Experimentally, CoF3 (R-3c) has a density of 3.88 g/cm³ (hexagonal). According to DFT-PBE, CoF3 (space group R-3c) has a calculated density of 4.060 g/cm³. At the DFT-PBEsol level, trigonal HgCd3S3Se (space group P3m1) shows a calculated density of 5.732 g/cm³, a mean nearest-neighbor separation of 2.545 Å, a lattice parameter along the a axis of 4.182 Å, a c-axis length of 13.63 Å and an average of the 4 shortest interatomic distances from the Cd site of 2.563 Å. According to DFT-PBE, trigonal GaAl2N2As (space group P3m1) has a calculated density of 4.298 g/cm³, a mean nearest-neighbor separation of 2.025 Å, a lattice parameter along the a axis of 3.400 Å, a c-axis length of 8.748 Å and an average of the 4 shortest interatomic distances from the N site of 2.016 Å. According to DFT-PBEsol, hexagonal Fe2AsI (space group P-6m2) has a calculated density of 7.393 g/cm³, a mean nearest-neighbor separation of 2.423 Å and a lattice parameter along the a axis of 3.728 Å. According to rev-vdW-DF2, monoclinic SnGeS2 (space group Cc) has a calculated density of 4.634 g/cm³, a mean nearest-neighbor separation of 2.503 Å, a lattice parameter along the a axis of 7.752 Å, a lattice parameter b of 8.596 Å, a c-axis length of 10.99 Å and a lattice angle β of the conventional cell of 90.80 deg. According to DFT-PBEsol, hexagonal Au2In (space group P63/mmc) has a calculated density of 15.19 g/cm³, a mean nearest-neighbor separation of 2.777 Å, a lattice parameter along the a axis of 4.740 Å, a c-axis length of 5.716 Å and an average first-shell bond length around the Au site of 3.009 Å. At the DFT-PBEsol level, cubic K2NaGaCl6 (space group Fm-3m) shows a calculated density of 2.505 g/cm³, a mean nearest-neighbor separation of 2.632 Å and a lattice parameter along the a axis of 10.06 Å. At the DFT-PBEsol level, orthorhombic Fe2PtCo (space group Pmmm) shows a calculated density of 12.48 g/cm³, a mean nearest-neighbor separation of 2.495 Å, a lattice parameter along the a axis of 2.642 Å, a lattice parameter b of 3.517 Å, a c-axis length of 5.238 Å and an average of the 12 shortest interatomic distances from the Co site of 2.552 Å. According to DFT-PBE, Ni2AgSn (space group Fm-3m) has a calculated density of 9.655 g/cm³, a mean nearest-neighbor separation of 2.678 Å, a lattice parameter along the a axis of 6.185 Å and an average of the 8 shortest interatomic distances from the Ag site of 2.678 Å. According to rev-vdW-DF2, orthorhombic TeMoO6 (space group Amm2) has a calculated density of 5.455 g/cm³, a mean nearest-neighbor separation of 1.851 Å, a lattice parameter along the a axis of 3.830 Å, a lattice parameter b of 3.778 Å, a c-axis length of 13.45 Å and an average of the 5 shortest interatomic distances from the Te site of 1.937 Å. According to DFT-r2SCAN, Ge3Si3N8 (space group C2) has a calculated density of 4.727 g/cm³, a mean nearest-neighbor separation of 1.760 Å, a lattice parameter along the a axis of 9.355 Å, a lattice parameter b of 6.633 Å, a c-axis length of 6.572 Å and a lattice angle β of the conventional cell of 134.5 deg. Measurements on unstrained W (Im-3m) find a density of 19 g/cm³ (fibre or wire). At the DFT-PBE level, cubic wolfram (space group Im-3m) (+1.5% biaxial strain in the (110) plane) shows a calculated density of 18.62 g/cm³, a mean nearest-neighbor separation of 2.747 Å, a minimum first-shell distance around W of 2.747 Å, a maximum first-shell W–neighbour separation r_max of 2.798 Å and a (110) out-of-plane strain of -1.291 %. At the PBE+D3(BJ) level, orthorhombic B6N5As (space group Amm2) shows a calculated density of 2.884 g/cm³, a mean nearest-neighbor separation of 1.491 Å, a lattice parameter along the a axis of 6.570 Å, a lattice parameter b of 2.620 Å, a c-axis length of 14.04 Å and an average of the 3 shortest interatomic distances from the As site of 1.802 Å. According to DFT-PBEsol, half-Heusler YNiBi (space group F-43m) (-1.5% biaxial strain in the (001) plane) has a calculated density of 9.288 g/cm³, a mean nearest-neighbor separation of 2.746 Å, a minimum first-shell distance around Y of 2.746 Å, a maximum first-shell Y–neighbour separation r_max of 2.746 Å and a (001) out-of-plane strain of 0.739 %. Experiment gives KF (Fm-3m) a density of 2.48 g/cm³ (cubic, 298 K) and a = 5.34 Å (298 K). At the DFT-PBEsol level, carobbiite (potassium fluoride) shows a calculated density of 2.583 g/cm³, a mean nearest-neighbor separation of 2.653 Å, a lattice parameter along the a axis of 5.306 Å and an average of the 6 shortest interatomic distances from the K site of 2.653 Å. According to DFT-PBE, HfSiC2 (space group P3m1) has a calculated density of 7.219 g/cm³, a mean nearest-neighbor separation of 1.992 Å, a lattice parameter along the a axis of 3.319 Å and an average of the 4 shortest interatomic distances from the Hf site of 2.130 Å. Experimentally, Ba2ZnMoO6 (Fm-3m) has a = 8.103 Å. At the DFT-PBEsol level, Ba2ZnMoO6 (space group Fm-3m) shows a calculated density of 6.736 g/cm³, a mean nearest-neighbor separation of 2.127 Å, a lattice parameter along the a axis of 8.065 Å and an average of the 12 shortest interatomic distances from the Ba site of 2.853 Å. According to PBE+D3(BJ), GeSnSe4 (space group P-3m1) has a calculated density of 5.915 g/cm³, a mean nearest-neighbor separation of 2.659 Å, a lattice parameter along the a axis of 3.734 Å, a c-axis length of 11.79 Å and an average of the 6 shortest interatomic distances from the Ge site of 2.612 Å. According to DFT-PBEsol, monoclinic Sc3Al2N5 (space group C2/m) has a calculated density of 4.253 g/cm³, a mean nearest-neighbor separation of 2.114 Å, a lattice parameter along the a axis of 10.09 Å, a lattice parameter b of 3.048 Å, a c-axis length of 7.494 Å and a lattice angle β of the conventional cell of 118.7 deg. According to DFT-PBEsol, orthorhombic K2SbNbO6 (space group Pmm2) has a calculated density of 5.111 g/cm³, a mean nearest-neighbor separation of 2.126 Å, a lattice parameter along the a axis of 3.979 Å, a lattice parameter b of 7.929 Å, a c-axis length of 4.004 Å and an average of the 6 shortest interatomic distances from the Sb site of 1.992 Å. At the DFT-PBE level, Ba2RuNbO6 (space group Fm-3m) shows a calculated density of 6.943 g/cm³, a mean nearest-neighbor separation of 2.190 Å, a lattice parameter along the a axis of 8.144 Å and an average of the 12 shortest interatomic distances from the Ba site of 2.879 Å. At the DFT-PBEsol level, orthorhombic HfZrN2 (space group Pmmn) shows a calculated density of 10.68 g/cm³ and a mean nearest-neighbor separation of 2.249 Å. At the DFT-PBEsol level, orthorhombic TiMo2Si6 (space group C222) shows a calculated density of 5.615 g/cm³, a mean nearest-neighbor separation of 2.514 Å, a lattice parameter along the a axis of 4.661 Å, a lattice parameter b of 8.029 Å, a c-axis length of 6.453 Å and an average of the 10 shortest interatomic distances from the Mo site of 2.631 Å. As measured, HfS3 (P21/m) has a density of 5.7 g/cm³ and a = 5.114, b = 3.608, c = 8.974 Å (monoclinic ZrSe3-type, powder XRD, on the paper's own axes). At the PBE+D3(BJ) level, monoclinic hafnium trisulphide (space group P21/m) shows a calculated density of 5.746 g/cm³, a mean nearest-neighbor separation of 2.333 Å, a lattice parameter along the a axis of 5.045 Å, a lattice parameter b of 3.573 Å, a c-axis length of 8.876 Å and a lattice angle β of the conventional cell of 97.12 deg. At the DFT-PBE level, tetragonal LiCdAsO4 (space group I-4) shows a calculated density of 4.061 g/cm³, a mean nearest-neighbor separation of 1.840 Å, a lattice parameter along the a axis of 5.165 Å, a c-axis length of 7.919 Å and an average of the 4 shortest interatomic distances from the Cd site of 2.233 Å. At the DFT-PBEsol level, tetragonal Ca2ZrTiO6 (space group P4/mmm) shows a calculated density of 4.163 g/cm³, a mean nearest-neighbor separation of 2.120 Å, a lattice parameter along the a axis of 5.606 Å, a c-axis length of 4.001 Å and an average of the 12 shortest interatomic distances from the Ca site of 2.812 Å. In experiments on unstrained KMnF3 (perovskite, Pm-3m), the density is 3.42 g/cm³. According to DFT-PBEsol, cubic potassium manganese trifluoride (-1% biaxial strain in the (001) plane) has a calculated density of 3.472 g/cm³, a mean nearest-neighbor separation of 2.249 Å, a minimum first-shell distance around K of 2.928 Å, a maximum first-shell K–neighbour separation r_max of 2.953 Å and a (001) out-of-plane strain of 0.728 %. Experiment gives SrZrO3 (Pm-3m) a density of 5.48 g/cm³ (cubic, theoretical (X-ray) density) and a = 4.154 Å (cubic perovskite). According to DFT-PBEsol, cubic strontium zirconium oxide has a calculated density of 5.346 g/cm³, a mean nearest-neighbor separation of 2.236 Å, a lattice parameter along the a axis of 4.130 Å and an average of the 6 shortest interatomic distances from the Zr site of 2.065 Å. According to DFT-PBEsol, orthorhombic Y3TaO7 (space group Cmcm) has a calculated density of 6.511 g/cm³, a mean nearest-neighbor separation of 2.086 Å, a lattice parameter along the a axis of 7.358 Å, a lattice parameter b of 10.43 Å, a c-axis length of 7.437 Å and a shortest interatomic distance involving Ta of 1.973 Å. According to DFT-PBE, Ce2FeAlO6 (space group P4/mmm) has a calculated density of 6.924 g/cm³, a mean nearest-neighbor separation of 2.045 Å, a lattice parameter along the a axis of 3.798 Å, a c-axis length of 7.632 Å and an average of the 12 shortest interatomic distances from the Ce site of 2.690 Å. At the DFT-PBE level, rhombohedral Sc2LaAlO6 (space group R3) shows a calculated density of 4.772 g/cm³, a mean nearest-neighbor separation of 2.032 Å, a lattice parameter along the a axis of 5.420 Å, a c-axis length of 14.44 Å and an average of the 6 shortest interatomic distances from the La site of 2.554 Å. At the DFT-PBEsol level, orthorhombic MgCdW2O6 (space group Pmn21) shows a calculated density of 9.216 g/cm³, a mean nearest-neighbor separation of 2.022 Å, a lattice parameter along the a axis of 7.204 Å, a lattice parameter b of 5.430 Å, a c-axis length of 5.531 Å and an average of the 6 shortest interatomic distances from the W site of 2.016 Å.